With AM05, we obtain for the (010) monoclinic CsMgInAs₂ surface (C2/m) (slab thickness = 4.4 Å) an E_vac − E_CBM of 2.52 eV.
With DFT (LDA), we obtain for the (110) tetragonal Na₅BrI₄ surface (I4/mmm) (slab thickness = 12.7 Å) an E_vac − E_CBM of 2.82 eV.
Calculations on the (110) tetragonal NiTaO₄ surface (I4₁md) (slab thickness = 9.3 Å) with DFT-HSE06 yield an E_vac − E_CBM of 6.76 eV.
With TASK, we obtain for the (100) monoclinic Mg₃Hf₂TiN₆ surface (C2/m) (slab thickness = 6.6 Å) an E_vac − E_CBM of 1.96 eV.
With rev-vdW-DF2, we obtain for the (112̄0) rhombohedral In₂Ga₂N₃As surface (R3m) (slab thickness = 5.3 Å) an E_vac − E_CBM of 4.87 eV.
With vdW-DF2, we obtain for the (112̄0) hexagonal SrTe surface (P6₃/mmc) (slab thickness = 11.5 Å) an E_vac − E_CBM of 2.69 eV. Experiment gives SrTe (Fm-3m) an electron affinity of 2.4 eV (temperature dependence of conductivity and thermionic emission).
With DFT-HSE06, we obtain for the (100) surface of GeSi2 (P21/m) (11.0 Å film, hydrogen-capped) an E_vac − E_CBM of 3.47 eV.
Calculations on the (010) surface of lithium azide (LiN3) (C2/m) (11.5 Å film) with r²SCAN+rVV10 yield an E_vac − E_CBM of 1.78 eV.
Calculations on the (010) monoclinic InAl₃P₃As surface (Cm) (slab thickness = 4.0 Å) with N12-SX yield an E_vac − E_CBM of 3.34 eV.
With DFT (LDA), we obtain for an ultrathin sheet of rhombohedral HfSeHBr (R3m) (1 layer thick) (remark: doubtful) an E_vac − E_CBM of 4.30 eV.
With r²SCAN+D3(BJ), we obtain for the (11-20) surface of Ba2AuP (R-3m) (13.9 Å film) an E_vac − E_CBM of 2.50 eV.
With DFT-HSE06, we obtain for Ni at the Co position (NiCo) in a sheet of AuCoF₆ (site fraction 1/4) an E_vac − E_CBM of 7.05 eV.
With DFT-HSE06, we obtain for the (010) monoclinic In₄GaAs₃Sb₂ surface (Cm) (slab thickness = 4.4 Å) an E_vac − E_CBM of 3.46 eV.
With DFT-PBEsol, we obtain for the (010) monoclinic Cs₂Li₃I₅ surface (C2/m) (slab thickness = 7.0 Å) an E_vac − E_CBM of 1.79 eV.
With PBE0@PBE, we obtain for the (110) cubic Cs₂PtF₆ surface (Fm3̄m) (slab thickness = 6.3 Å) an E_vac − E_CBM of 2.75 eV.
Calculations on the (101̄0) rhombohedral PdRuF₆ surface (R3̄) (slab thickness = 5.8 Å) with DFT-PBEsol yield an E_vac − E_CBM of 6.93 eV.
With TM, we obtain for the (100) orthorhombic Hf₂N₂Se surface (Immm) (slab thickness = 12.4 Å) an E_vac − E_CBM of 3.24 eV.
With r²SCAN+rVV10, we obtain for the (110) tetragonal Ca₄PbTe₅ surface (I4/mmm) (slab thickness = 9.5 Å) an E_vac − E_CBM of 3.13 eV.
Calculations on the (100) monoclinic CsHSe surface (P2₁/m) (slab thickness = 9.5 Å) with DFT-r2SCAN yield an E_vac − E_CBM of 1.13 eV.
With DFT-r2SCAN, we obtain for the (001) surface of BiAlTe3 (P21/m) (21.4 Å film) an E_vac − E_CBM of 4.00 eV.
Calculations on the (10-11) surface of Li4CaSb2 (R-3m) (7.9 Å film) with r²SCAN+rVV10 yield an E_vac − E_CBM of 1.65 eV.
With optB86b-vdW, we obtain for the (110) zincblende ZnPo surface (slab thickness = 15.5 Å) an E_vac − E_CBM of 4.41 eV.
Calculations on the (100) orthorhombic Mg₂HgZn₂Te₅ surface (Imm2) (slab thickness = 4.4 Å) with DFT-HSE06 yield an E_vac − E_CBM of 3.00 eV.
With DFT-r2SCAN, we obtain for the (010) monoclinic La₄N₂O₃ surface (C2/m) (slab thickness = 7.3 Å) an E_vac − E_CBM of 1.35 eV.
With r²SCAN+rVV10, we obtain for the (112̄0) hexagonal FrPbCO₃F surface (P6̄m2) (slab thickness = 10.8 Å) an E_vac − E_CBM of 1.70 eV.
With WC, we obtain for the (100) β-TaNO surface (slab thickness = 4.9 Å) an E_vac − E_CBM of 5.32 eV.
Calculations on the (111) cubic Li₂PtH₆ surface (Fm3̄m) (slab thickness = 3.8 Å) with WC yield an E_vac − E_CBM of 2.50 eV.
Calculations on an ultrathin sheet of monoclinic ScClI₂ (C2/m) (N = 2 layers) with r²SCAN+D3(BJ) yield an E_vac − E_CBM of 4.10 eV.
Calculations on the (001) monoclinic InAlSe₂ surface (C2/c) (slab thickness = 9.8 Å) with r²SCAN+rVV10 yield an E_vac − E_CBM of 3.62 eV.
Calculations on the (010) monoclinic CaLaAgTe₃ surface (P2₁/m) (slab thickness = 8.7 Å) with HLE16 (remark: doubtful) yield an E_vac − E_CBM of 5.78 eV.
With DFT (LDA), we obtain for an ultrathin sheet of Sb₂Te₃ an E_vac − E_CBM of 4.45 eV.
With WC, we obtain for the (010) monoclinic BaAuBiSe₃ surface (P2₁/m) (slab thickness = 4.2 Å) (remark: doubtful: the cells may differ in a second way, such as a distortion that only some of them made, so their differences needn't come from the stated change) an E_vac − E_CBM of 3.06 eV.